Simulation summary

compound & space group & system & experiment & theory & remark & volume per atom [Å³/atom] \\
\hline
Z-phase TaCrN & P4/nmm & +0.5% biaxial strain in the (100) plane & - & HSE & - & 11.0 \\
Cs$_{2}$Te$_{4}$TiZn & I-42m, #121 & - & - & GGA-PBEsol & - & 35.3 \\
ordered Sn$_{0.5}$Ge$_{0.2}$Si$_{0.3}$ & R3m, rhombohedral & at 1 GPa & - & r²SCAN & - & 27.5 \\
TiVMoRuN2 & C2 & - & - & optPBE-vdW & - & 11.6 \\
CrB-type YSi & - & - & - & r²SCAN & - & 21.7 \\
Ba$_{3}$Zr$_{2}$PbO$_{9}$ & P$\bar{3}$m1, trigonal & biaxially strained by -1.5% in the (0001) plane & - & MACE-MPA-0 (machine-learned potential) & - & 15.5 \\
BaSI & Immm, orthorhombic & - & - & GGA-PBEsol & - & 37.6 \\
Sn6Si3Ge & R3m & at 6 GPa & - & r²SCAN & - & 26.6 \\
Sc$_{3}$Te$_{2}$Se & P$\bar{3}$m1, trigonal & - & - & MS1 & - & 23.9 \\
Be3ZnCd2S4Se2 & P1 & - & - & r²SCAN & - & 19.2 \\
Mn$_{2}$CoGa & F$\bar{4}$3m, cubic & biaxially strained by +1.6% in the (111) plane & - & SevenNet-l3i5 (machine-learned potential) & - & 12.7 \\
In3GaAsP3 & R3m & - & - & r²SCAN & - & 25.0 \\
Ti$_{2}$AlCu & P4/mmm, tetragonal & - & - & r²SCAN & - & 14.9 \\
CdI2-type SiS2 & P-3m1 & +1.5% uniaxial strain along [11-20] & unstrained SiS2 (I-42d): volume 21.34 Å³/atom (diffraction) & optB88-vdW & - & 19.0 \\
CoAl3 & Cmcm & - & - & BEEF-vdW & - & 13.8 \\
HfCo$_{2}$Ga & Fm$\bar{3}$m, cubic & - & - & HSE12 & doubtful & 14.9 \\
ZrSn$_{2}$S$_{3}$Se$_{3}$ & P3m1, trigonal & uniaxial [11$\bar{2}$0] strain of -0.75% & - & HSE06+D3(BJ) & - & 22.9 \\
Rb$_{3}$K$_{2}$AgSb$_{2}$ & R$\bar{3}$m, rhombohedral & - & - & r2SCAN+SOC & - & 39.3 \\
ordered ZnS$_{0.2}$Se$_{0.8}$ & R3m, rhombohedral & biaxially strained by +2.4% in the (11$\bar{2}$0) plane & - & r²SCAN & - & 22.8 \\
Nb$_{5}$Re & P4/mmm, tetragonal & - & - & MACE-MPA-0 (machine-learned potential) & - & 17.6 \\
AlW$_{4}$ & I4/m, tetragonal & - & - & SG4 & - & 15.5 \\
PbSnSeTe & R3m, rhombohedral & - & - & GGA-PBEsol & - & 29.7 \\
AgPS & Pnma, orthorhombic & - & - & GGA-PBEsol & - & 20.1 \\
Ti3WC2As2 & P3m1 & - & - & r²SCAN & - & 13.2 \\